As₃InS₆ (space group Cmc2₁, orthorhombic) was studied in HSEsol, where its calculated minimum direct energy gap equals 1.732 eV.
Mg₃Nb₆O₁₁ (space group P3̄m1, trigonal) (+0.75% biaxial strain in the (10-10) plane) was studied in HSE06, where its calculated minimum direct energy gap equals 1.698 eV, its elastic strain energy equals 1.356 meV per atom and its mean biaxial stress (tension positive) equals 2.772 GPa.
RbScTe₂ (space group R3̄m, rhombohedral) was studied in HSE12, where its calculated minimum direct energy gap equals 2.575 eV and its harmonic mean of the directional hole effective masses equals 0.309 m_0.
Within HSE06, ordered SrSe₀.₂₅Te₀.₇₅ (space group Cmmm, orthorhombic) (+1.2% uniaxial strain along [100]) is found to have a calculated minimum direct energy gap of 2.455 eV, a harmonic mean of the directional hole effective masses of 0.402 m_0, an elastic strain energy of 0.741 meV per atom and a uniaxial stress σ (positive in tension) of 0.595 GPa.
As measured, InP (P63mc) has a band gap of 1.42 eV (nanostructure, 300 K, photoluminescence). wurtzite InP (space group P63mc) (+0.75% shear strain between [0001] and [1-100]) was studied in r²SCAN, where its calculated minimum direct energy gap equals 1.101 eV.
Within r²SCAN, PbAl₂S₄ (space group I422, tetragonal) is found to have a calculated minimum direct energy gap of 2.807 eV.
Li2HgGeS2Se2 (space group Fmm2) (+2% biaxial strain in the (001) plane, other dimensions held) was studied in evGW0@r2SCAN, where its calculated minimum direct energy gap equals 2.561 eV.
Measurements on Al0.40Ga0.60As (alloy, F-43m) find a band gap of 1.92 eV (film, 296 K, band-edge photoluminescence peak energy, composition by AES). Within HSE06, Ga3Al2As5 (space group I-4m2) (-1.5% uniaxial strain along [100]) (remark: doubtful: the k-mesh, or the interpolation on it, may be too coarse) is found to have a calculated minimum direct energy gap of 1.873 eV.
SnPt2S4Se2 (space group P3m1) was studied in HSE06, where its calculated minimum direct energy gap equals 1.622 eV and its median energy of optical excitations equals 3.696 eV.
Within r²SCAN, RbF₅ (space group I4₁/amd, tetragonal) is found to have a calculated minimum direct energy gap of 1.356 eV.
ScOI (space group C2/m) (-3% biaxial strain in the (100) plane, other dimensions held) was studied in r2SCANh, where its calculated minimum direct energy gap equals 3.308 eV.
Within HSE06+D3, Sb₄TeSe₃I₄ (space group P3m1, trigonal) is found to have a calculated minimum direct energy gap of 1.632 eV and a harmonic mean of the directional hole effective masses of 0.620 m_0.